MACE-MPA-0 (machine-learned potential) gives GeSe₂ (I4̄2d) a V/N of 29 A^3/atom.
DFT-r2SCAN gives ordered NiGe₀.₂₅Si₀.₇₅ (R3) ((0001) biaxial strain, ε = -1.2%) a V/N of 11 A^3/atom.
DFT-PBE predicts that cubic ZrO₂ has a V/N of 11 A^3/atom. As measured, ZrO2 (Fm-3m) has a volume of 11.34 Å³/atom (diffraction).
DFT-PBE gives Ni₃Pd₃Sn₂ (Pmm2) a V/N of 15 A^3/atom.
DFT-PBEsol predicts that TiZrSe4 (R-3m) (at 10 GPa) has a V/N of 18 A^3/atom. Measurements on TiZrSe4 (P2/m) at ambient pressure find a volume of 23.13 Å³/atom (diffraction).
DFT-PBEsol gives rutile SnO₂ ((001) biaxial strain, ε = -1%) a V/N of 12 A^3/atom. Measurements on unstrained SnO2 (P42/mnm) find a volume of 11.91 Å³/atom (diffraction).
DFT-PBE gives TlReS₄ (I4₁/amd) a V/N of 32 A^3/atom.
DFT (LDA) predicts that ordered GaP₀.₅As₀.₅ (Pm) (Pm chemical order, 44% hetero-pairs) has a V/N of 21 A^3/atom.
DFT (LDA) predicts that Sn2Ge2SeSTe2 (Pm) (+3% biaxial strain in the (001) plane) has a V/N of 26 A^3/atom.
SevenNet-l3i5 (machine-learned potential) predicts that In5SbAs4 (Cm) has a V/N of 31 A^3/atom.
MACE-MPA-0 (machine-learned potential) gives ordered Ta₀.₂₅Nb₀.₇₅P (P1) (P1 chemical order, 38% hetero-pairs) a V/N of 16 A^3/atom.
DFT-PBEsol predicts that ordered SnS₀.₅Se₀.₅ (P4/mmm) (under uniaxial strain of +0.8% in the [100] direction) has a V/N of 25 A^3/atom.